How well do first-principles methods describe triple perovskite Ba3CoTa2O9?

Static dielectric constant: calculated: r²SCAN+U and HSE06 28.3 | expt.: 25 (ceramic, microwave frequency)
Lattice constant a: calculated: DFT-PBEsol 5.723 Å; DFT-r2SCAN 5.769 Å | expt.: 5.775 Å (hexagonal (trigonal) triple perovskite, 300 K, powder XRD)
Lattice constant c: calculated: DFT-r2SCAN 7.098 Å; DFT-PBEsol 7.044 Å | expt.: 7.091 Å (hexagonal (trigonal) triple perovskite, 300 K, powder XRD)